Computed values

AgNbO2S (Ima2) by r²SCAN (remark: doubtful: it includes the strain energy of another functional's geometry) => ΔH_f -1.65 eV/atom
Ba₂GeMoO₆ (P4/mmm) by PBEsol (remark: doubtful: it includes the strain energy of another functional's geometry) => ΔH_f -2.33 eV/atom
Sn₂CSi₅ (Cmm2) by rSCAN (remark: doubtful: it includes the strain energy of another functional's geometry) => ΔH_f 0.36 eV/atom
aluminium nitride (P6₃/mmc) by MACE-MPA-0 (machine-learned potential) => ΔH_f -1.19 eV/atom [experiment: AlN (P63mc): formation enthalpy -318 kJ/mol (298.15 K)]
WTeO₆ (P4mm) by revTPSS => ΔH_f -1.36 eV/atom
PdPtSi (palladium platinum silicide) (P-62m) by PBEsol (remark: doubtful: it includes the strain energy of another functional's geometry) => ΔH_f -0.77 eV/atom
WTaS₂Se₂ (P3m1) by r²SCAN+rVV10 (remark: doubtful: it includes the strain energy of another functional's geometry) => ΔH_f -0.91 eV/atom
CaPbZrTiO6 (Pmm2) by PBEsol => ΔH_f -2.84 eV/atom
In2Al2AsSb3 (Pmm2) by vdW-DF-C09 (remark: doubtful: it includes the strain energy of another functional's geometry) => ΔH_f -0.13 eV/atom
CuMnV₂S₇ (copper manganese vanadium sulfide) (C2) by PET-OMat-S (machine-learned potential) => ΔH_f -0.47 eV/atom
Li2TaPO6 (R-3) by r²SCAN => ΔH_f -2.51 eV/atom
Zr₂Mo₅CrN₈ (zirconium molybdenum chromium nitride) (P2/m) by PET-OMat-S (machine-learned potential) => ΔH_f -0.68 eV/atom
Ca₂MgPbGe₂ (calcium magnesium lead germanide) (I-4) by r²SCAN+SOC (remark: doubtful: it includes the strain energy of another functional's geometry) => ΔH_f -0.34 eV/atom
SnCdO2 (P4mm) by MACE-MPA-0 (machine-learned potential) (remark: doubtful: it includes the strain energy of another functional's geometry) => ΔH_f -1.11 eV/atom
YMg₂ intermetallic (P6₃/mmc) by r²SCAN+SOC (remark: doubtful: it includes the strain energy of another functional's geometry) => ΔH_f -0.10 eV/atom [experiment: formation enthalpy -36.01 kJ/mol (calorimetry)]
Pb₂HfSnO₆ (lead hafnium tin oxide) (P4/mmm) by LDA => ΔH_f -2.28 eV/atom
Mg₃CuO₄ (magnesium copper oxide) (C2/m) by vdW-DF-C09 (remark: doubtful: it includes the strain energy of another functional's geometry) => ΔH_f -2.45 eV/atom
CdN₂ (cadmium nitride) (Pna2₁) by PBEsol => ΔH_f 0.66 eV/atom
Ba2TiVS6 (P-3m1) by LDA => ΔH_f -1.69 eV/atom
diantimony tritelluride (R-3m) by r²SCAN (remark: doubtful: it includes the strain energy of another functional's geometry) => ΔH_f -0.12 eV/atom [experiment: formation enthalpy -56.49 kJ/mol (273 K, metal solution calorimetry)]
Sn₂GeC (I2₁2₁2₁) by PET-OMat-S (machine-learned potential) => ΔH_f 0.57 eV/atom
ordered Si₃.₅Ge₀.₅C₃ (Cm) by PET-OMAD-S (machine-learned potential) => ΔH_f 0.42 eV/atom
Sc6Cr16Au7 (Fm-3m) by PBE => ΔH_f 0.18 eV/atom
Ga₃LiNa₂S₃Se₃ (P31c) by SevenNet-l3i5 (machine-learned potential) => ΔH_f -0.77 eV/atom